Simulation summary

Q: What does DFT (PBE) give for tetragonal perovskite barium titanium oxide (-1.2% uniaxial strain along [001])?
A: The a-axis lattice constant is 4.007 Å, the cell parameter along the c axis is 4.177 Å, the volumetric mass density is 5.775 g/cm3, the mean nearest-neighbour (NN) spacing is 2.097 Å, the shortest Ti–neighbor distance in the first coordination shell is 1.822 Å and the maximum first-shell Ti–neighbour separation r_max is 2.012 Å.
Measurements on unstrained BaTiO3 (tetragonal perovskite, P4mm) find a = 3.992, c = 4.036 Å (298 K). Measurements on unstrained BaTiO3 (tetragonal, P4mm) find a density of 6.01 g/cm³ (single crystal).

Q: What does DFT (PBE) give for Sb2AsPO10 (C2) (+1.5% uniaxial strain along [001])?
A: The computed band gap is 1.97 eV.

Q: What does PET-MAD-S 1.6 (machine-learned potential) give for La2Ag4MgIn (P4/mmm)?
A: The cell volume per atom is 23.5 Å3/atom.

Q: What does rev-vdW-DF2 give for HfSi3C2Ge2 (P3m1) (at 6 GPa)?
A: The cell volume per atom is 14.4 Å3/atom.

Task: estimate the PBE+U result for TbAgMn6O8 (R3, no. 146).
Answer: cell volume per atom 12.9 Å3/atom

Q: What does DFT (PBEsol) give for an atomically thin sheet of ordered SnS0.5Se1.5?
A: The reciprocal of the direction-averaged inverse hole effective mass is 0.380 m0.

Task: estimate the DFT (PBEsol) result for In2O3 (Pbcn) (-2.4% uniaxial strain along [001]).
Answer: a-axis lattice constant 8.056 Å, unit-cell parameter b 5.560 Å, cell parameter along the c axis 5.480 Å, volumetric mass density 7.512 g/cm3, mean nearest-neighbour (NN) spacing 2.135 Å and shortest In–neighbor distance in the first coordination shell 2.122 Å
When In2O3 (Pbcn) is measured, a = 7.929, b = 5.482, c = 5.59 Å (powder, on the paper's own axes). When unstrained In2O3 (D5_3, Ia-3) is measured, the density is 7.179 g/cm³.

Task: estimate the MACE-MPA-0 (machine-learned potential) result for HfZr3Si4Se4 (I4mm, no. 107) (remark: doubtful: it relaxed to a cell whose proportions differ from the given one's by over 8%).
Answer: C44 86.33 GPa, ν (Hill average) 0.182, longitudinal sound velocity vl (polycrystalline) 5.527 km s⁻¹, polycrystalline transverse sound velocity 3.447 km s⁻¹ and elastic Debye temperature θD 427.9 K

Q: What does DFT (PBEsol) give for cubic CaTiO3 (Pm-3m) (at 3 GPa)?
A: The electron band mass is 0.53 m0.

Task: estimate the rSCAN result for wurtzite indium(III) antimonide (+1.2% biaxial strain in the (11-20) plane).
Answer: strain energy Es 2.437 meV/atom and mean in-plane normal stress in the tension-positive convention 0.935 GPa

Q: What does MS2 give for In3P2Sb (P3m1, no. 156) (remark: doubtful: it includes the strain energy of another functional's geometry)?
A: The formation enthalpy is -0.14 eV atom⁻¹.

Task: estimate the SevenNet-l3i5 (machine-learned potential) result for ordered HgS0.5Se0.5 (P63mc, no. 186).
Answer: G_VRH 12.71 GPa, E_Hill 34.87 GPa, C11 62.97 GPa, C12 39.52 GPa, C13 33.27 GPa and C33 71.64 GPa

Task: estimate the EAM (force field) result for PdAgCu2 (P4/mmm, no. 123) (-0.75% biaxial strain in the (001) plane).
Answer: strain energy Es 0.231 meV/atom and mean in-plane normal stress in the tension-positive convention -0.371 GPa

Q: What does DFT (PBE) give for Co4MgGe (P-6m2) (remark: doubtful)?
A: The magnetic moment is 0.71 μ_B/atom.

Q: What does DFT (PBEsol) give for GaBP2 (R3m, no. 160) (-4.5% biaxial strain in the (0001) plane)?
A: The cell volume per atom is 14.6 Å3/atom.

Q: What does HSE06@PBE give for W3MoS2Se6 (P3m1, no. 156) (+2.4% uniaxial strain along [11-20], other dimensions held)?
A: The computed band gap is 1.08 eV.

Q: What does PET-OMAD-S (machine-learned potential) give for ScYN2 (P2/m) (remark: without LO-TO splitting)?
A: The highest Γ-point phonon frequency is 629 cm⁻¹.

Task: estimate the HSE06@PBE result for PbSrPt2O6 (P-6m2, no. 187) (on the lattice of BaSrPt2O6).
Answer: computed minimum direct band gap 2.843 eV

Task: estimate the DFT (PBEsol) result for CeNiSn (P63/mmc, no. 194) (remark: doubtful: the gap is so narrow that the bands may be crossed or inverted).
Answer: computed band gap 0.05 eV

Q: What does rSCAN give for cubic tungstic oxide (-3% biaxial strain in the (110) plane) (remark: without LO-TO splitting)?
A: The highest Γ-point phonon frequency is 723 cm⁻¹.

Q: What does r2SCAN+D3(BJ) give for LiS2O2Cl (Imm2, no. 44)?
A: The electron band mass is 2.06 m0.

Task: estimate the DFT (PBE) result for beta-beryllia.
Answer: a-axis lattice constant 4.642 Å, cell parameter along the c axis 2.701 Å, volumetric mass density 2.854 g/cm3, mean nearest-neighbour (NN) spacing 1.627 Å and shortest interatomic distance involving Be 1.627 Å
Measurements on it find a = 4.75, c = 2.74 Å (β) and a density of 2.69 g/cm³ (beta, tetragonal).

Task: estimate the DFT (PBEsol) result for TiNbO4 (Pmma, no. 51) (-0.75% uniaxial strain along [010]).
Answer: strain energy Es 0.165 meV/atom and uniaxial normal stress (compression negative) -0.397 GPa

Task: estimate the DFT (PBE) result for AlGaZnO4 (R3m) (+3% uniaxial strain along [11-20], other dimensions held).
Answer: mean nearest-neighbour (NN) spacing 1.960 Å, shortest Al–neighbor distance in the first coordination shell 2.017 Å and maximum first-shell Al–neighbour separation r_max 2.096 Å

Task: estimate the DFT (PBEsol) result for ZrVN2 (P4/mmm, no. 123).
Answer: volumetric mass density 6.799 g/cm3, mean nearest-neighbour (NN) spacing 2.182 Å, a-axis lattice constant 3.085 Å, cell parameter along the c axis 4.366 Å and average nearest-neighbor distance at the 6-coordinate V site 2.182 Å

Q: What does DFT (PBEsol) give for ZrHfInC (P-6m2, no. 187) (on the lattice of ZrTiInC)?
A: The computed band gap is 0.00 eV.

Task: estimate the SevenNet-0 (machine-learned potential) result for LiCoSc2 (Fm-3m, no. 225).
Answer: bulk modulus B0 70 GPa

Task: estimate the LAK result for ordered Mo0.5W0.5O3 (P4mm, no. 99) (+1.5% biaxial strain in the (001) plane).
Answer: cell volume per atom 14.5 Å3/atom

Q: What does DFT (PBEsol) give for TaNbN2 (Pmm2) (+3% biaxial strain in the (001) plane)?
A: The electronic DOS in a window of about ±0.2 eV centered on the Fermi energy is 0.052 states/eV per atom, the strain energy Es is 44.05 meV/atom and the mean in-plane normal stress in the tension-positive convention is 21.20 GPa.

Q: What does PBE+U give for K2CoP2O7 (P-421m, no. 113)?
A: The cell volume per atom is 15.4 Å3/atom.

Q: What does DFT-LDA give for ordered Hg0.5Zn0.5S (P3m1, no. 156) (+0.8% biaxial strain in the (0001) plane)?
A: The a-axis lattice constant is 3.942 Å, the cell parameter along the c axis is 25.91 Å, the volumetric mass density is 6.288 g/cm3, the mean nearest-neighbour (NN) spacing is 2.368 Å, the shortest Hg–neighbor distance in the first coordination shell is 2.478 Å and the maximum first-shell Hg–neighbour separation r_max is 2.503 Å.

Task: estimate the DFT (PBE) result for GdLuO3 (P3m1, no. 156).
Answer: softest optical mode frequency at q = 0 (negative if unstable) 97.52 cm⁻¹